triclinic TlTeH (P-1) | rVV10 (remark: without LO-TO splitting) | highest optical phonon frequency at Γ 4195 cm⁻¹
MgHfF6 (R-3), on the lattice of MgTiF6 | GGA-PBEsol (remark: without LO-TO splitting) | highest optical phonon frequency at Γ 654 cm⁻¹
orthorhombic ordered Cd0.75Zn0.25Se (Amm2), applied [010]–[100] shear of +2.4% | r²SCAN (remark: without LO-TO splitting) | highest optical phonon frequency at Γ 195 cm⁻¹
trigonal In3Al3Sb2As4 (P3m1), at p = 2 GPa | GGA-PBEsol (remark: without LO-TO splitting) | highest optical phonon frequency at Γ 374 cm⁻¹
tetragonal YCuPb5 (P4/mmm) | PET-OMat-S (machine-learned potential) (remark: without LO-TO splitting) | highest optical phonon frequency at Γ 108 cm⁻¹
Tl2AlGaS4 (I-42m) | HSE (remark: without LO-TO splitting) | highest optical phonon frequency at Γ 465 cm⁻¹
K2PtCl6-type K2SiH6 | GGA-PBEsol (remark: without LO-TO splitting) | highest optical phonon frequency at Γ 1749 cm⁻¹ [expt.: highest zone-centre phonon = 1739 cm⁻¹ (powder, Raman)]
1T-NbSe2, applied [11-20]–[0001] shear of +3.6% | GFN1-xTB (tight binding) (remark: without LO-TO splitting) | highest optical phonon frequency at Γ 273 cm⁻¹
orthorhombic O (Cmcm), at p = 6 GPa | vdW-DF-cx (remark: without LO-TO splitting) | highest optical phonon frequency at Γ 1545 cm⁻¹
TiNb2Al2 (P4/mbm) | GGA-PBEsol (remark: without LO-TO splitting) | highest optical phonon frequency at Γ 470 cm⁻¹
trigonal Bi2O2S (P-3m1), under biaxial strain of +1% in the (0001) plane | PET-OMat-S (machine-learned potential) (remark: without LO-TO splitting) | highest optical phonon frequency at Γ 380 cm⁻¹
tetragonal Ba2YAgO4 (P4/mmm) | GGA-PBEsol (remark: without LO-TO splitting) | highest optical phonon frequency at Γ 642 cm⁻¹
orthorhombic Co2TaAl3 (Cmmm) | GGA-PBEsol (remark: without LO-TO splitting) | highest optical phonon frequency at Γ 400 cm⁻¹
tetragonal KCuC2 (P4/mmm) | r²SCAN (remark: without LO-TO splitting) | highest optical phonon frequency at Γ 1992 cm⁻¹ [expt.: KCuC2 (P42/mmc): highest zone-centre phonon = 1959 cm⁻¹ (powder, Raman)]
tetragonal SrPtAl3 (I4mm) | PET-OMAD-S (machine-learned potential) (remark: without LO-TO splitting) | highest optical phonon frequency at Γ 315 cm⁻¹
scheelite ZrGeO4, at p = 15 GPa | rigid-ion Morse (force field) (remark: without LO-TO splitting) | highest optical phonon frequency at Γ 962 cm⁻¹ [expt.: ZrGeO4 (I41/a) at ambient pressure: highest zone-centre phonon = 802 cm⁻¹ (powder, Raman spectroscopy)]
NiAs-type BaO (P6_3/mmc) | vdW-DF2 (remark: without LO-TO splitting) | highest optical phonon frequency at Γ 406 cm⁻¹ [expt.: BaO (Fm-3m): highest zone-centre phonon = 146 cm⁻¹ (infrared TO mode)]
orthorhombic ordered Cd0.25Hg0.5Zn0.25Te0.25S0.75 (Amm2), applied [010]–[001] shear of +6.75% | PET-MAD-S 1.6 (machine-learned potential) (remark: without LO-TO splitting) | highest optical phonon frequency at Γ 287 cm⁻¹
hexagonal AuGe (P6_3/mmc) | vdW-DF3-opt1 (remark: without LO-TO splitting) | highest optical phonon frequency at Γ 157 cm⁻¹
CdZnS2 (R3m), +1.5% shear strain between [0001] and [11-20] | GGA-PBEsol (remark: without LO-TO splitting) | highest optical phonon frequency at Γ 334 cm⁻¹
cubic Ca2PdCu (Fm-3m) | HSE (remark: without LO-TO splitting) | highest optical phonon frequency at Γ 208 cm⁻¹
In4AlAs2Sb3 (Imm2) | PET-OMAD-S (machine-learned potential) (remark: without LO-TO splitting) | highest optical phonon frequency at Γ 313 cm⁻¹
orthorhombic TiWRu2 (Cmcm) | PET-OMat-S (machine-learned potential) (remark: without LO-TO splitting) | highest optical phonon frequency at Γ 277 cm⁻¹
cubic SrCaAuSb (F-43m), +0.75% strain applied along the [100] axis | HSE (remark: without LO-TO splitting) | highest optical phonon frequency at Γ 150 cm⁻¹
HfMo2Se2Te4 (P-6m2) | r²SCAN+rVV10 (remark: without LO-TO splitting) | highest optical phonon frequency at Γ 287 cm⁻¹
orthorhombic V5Pd (Cmmm) | HSE (remark: without LO-TO splitting) | highest optical phonon frequency at Γ 304 cm⁻¹
MoAlSb (I4mm) | PET-OMAD-S (machine-learned potential) (remark: without LO-TO splitting) | highest optical phonon frequency at Γ 330 cm⁻¹
monoclinic SbGa3N3As (Cm) | r²SCAN (remark: without LO-TO splitting) | highest optical phonon frequency at Γ 611 cm⁻¹
monoclinic Au3CuAg2 (C2/m), -1.5% strain applied along the [010] axis | PET-MAD-S 1.6 (machine-learned potential) (remark: without LO-TO splitting) | highest optical phonon frequency at Γ 166 cm⁻¹
Zr4CO3 (P2/m) | MACE-MPA-0 (machine-learned potential) (remark: doubtful: it relaxed to a cell whose proportions differ from the given one's by over 8%; without LO-TO splitting) | highest optical phonon frequency at Γ 622 cm⁻¹
rhombohedral Sn3SbO4F3 (R3) | r²SCAN (remark: without LO-TO splitting) | highest optical phonon frequency at Γ 757 cm⁻¹
monoclinic Pb2CrSbO6 (C2/m) | PET-OMat-S (machine-learned potential) (remark: without LO-TO splitting) | highest optical phonon frequency at Γ 711 cm⁻¹